DFT results

Within DFT-PBEsol, Sc2ZnAl (space group Cmmm, orthorhombic) is found to have a volume per atom of 18.4 Å³ per atom. Within PET-OMAD-S (machine-learned potential), ordered Si0.5Sn0.5 (space group Pmma, orthorhombic) is found to have a volume per atom of 26.6 Å³ per atom. Within DFT (LDA), ordered Hf0.5Ti0.5Au (space group P4mm, tetragonal) is found to have a volume per atom of 17.1 Å³ per atom. C3IN (space group P21/m, monoclinic) (same cell size and shape as C3BrN) was studied in r²SCAN+D3(BJ) (remark: without LO-TO splitting), where its maximum zone-center phonon frequency (no LO-TO splitting) equals 2308 cm-1. ordered Hf0.5Zr0.5VGe (space group I4mm, tetragonal) was studied in DFT-HSE06, where its DOS near EF (about ±0.2 eV) equals 0.361 states/eV per atom, its G_VRH equals 88.32 GPa, its E_Hill equals 224.7 GPa, its single-crystal elastic constant C11 equals 222.3 GPa, its single-crystal elastic constant C12 equals 168.5 GPa and its single-crystal elastic constant C13 equals 92.57 GPa. YSc4InN6 (space group Pm, monoclinic) was studied in DFT-HSE06, where its mass density equals 5.372 g/cc, its average distance from each atom to its closest neighbor equals 2.244 Å, its lattice parameter a equals 5.628 Å, its b lattice parameter equals 3.245 Å, its c equals 7.914 Å and its conventional unit-cell parameter β equals 90.11 degrees. When unstrained Zn2GeO4 (R-3) is measured, the band gap is 4.4 eV (powder, diffuse reflectance). Within DFT-PBEsol, Zn2GeO4 (space group I-42m, tetragonal) (same cell size and shape as Zn2SiO4) is found to have a calculated Eg^dir of 2.154 eV. Ta3Cr (space group Immm, orthorhombic) was studied in MS-PBEl, where its DOS near EF (about ±0.2 eV) equals 0.949 states/eV per atom and its average electron speed at the Fermi level equals 4.259 10⁵ m/s. Li3NbO4 (space group I4/mmm, tetragonal) ((110)-plane biaxial strain: +0.75%) was studied in r²SCAN+D3(BJ)-ATM, where its strain energy per atom equals 0.773 meV/atom and its ⟨σ∥⟩ (tension positive) equals 1.869 GPa. Within DFT-HSE06, WC-type MoN is found to have a lowest Γ-point phonon frequency excluding acoustic modes (imaginary reported as negative) of 516.8 cm-1. Within DFT-HSE06, W4NbMo3 (space group Cm, monoclinic) is found to have a calculated bandgap energy of 0.00 eV. Within DFT-r2SCAN, ordered FeTaTe2.5Se0.5 (space group Pm, monoclinic) is found to have a magnetic moment of 0.47 μB/atom.